DFT results

At the PBE level, NbTi3O8 (P2/m) (-1.5% equibiaxial strain in (100)) shows a volume per atom of 10.9 Å³/atom. According to LDA, BN (Fmm2) (under 2 GPa pressure) has a minimum optical phonon frequency ω_min at the Γ point (imaginary modes negative) of 742.2 1/cm. According to PBE+D3(BJ), Al2SeS (P3m1) has a volume per atom of 22.9 Å³/atom. At the PET-OMAD-S (machine-learned potential) level, TaVN2 (P-6) shows a Voigt–Reuss–Hill shear modulus of 162.0 GPa, an E_VRH of 407.9 GPa, an elastic constant C11 of 469.6 GPa, an elastic constant C12 of 224.6 GPa, an elastic constant C13 of 128.1 GPa and an elastic constant C33 of 640.7 GPa. According to PBE, CoMnNi (P3m1) (remark: doubtful) has a calculated band gap of 0.00 eV. According to PBEsol, SrN2 (I4/mmm) has a volume per atom of 14.7 Å³/atom. At the PW91 level, NiCdTi2O6 (R3) (on the lattice of NiZnTi2O6) shows a calculated band gap of 1.28 eV. At the MACE-MPA-0+D3(BJ) (machine-learned potential) level, TiO2 (P6422) shows a formation enthalpy of -3.08 eV per atom. Measurements on TiO2 (phase not stated) find a formation enthalpy of -939.7 kJ/mol (298.15 K). According to PBE, fluorite-type Al2Pt (Fm-3m) has an elastic constant C44 of 41.49 GPa. At the optB88-vdW level, hcp Ir shows a volume per atom of 14.8 Å³/atom. As measured, Ir (Fm-3m) has a volume of 14.15 Å³/atom (diffraction). At the LDA level, TaW3S8 (Pmm2) (+2% biaxial strain in the (010) plane, other dimensions held) shows a DOS within ~0.4 eV of E_F of 0.208 states/eV per atom. At the AM05 level, CsCl-type AuMn ((111) biaxial strain, ε_∥ = +3%, ε_⊥ = 0) shows a net magnetic moment μ of 0.00 μB/atom.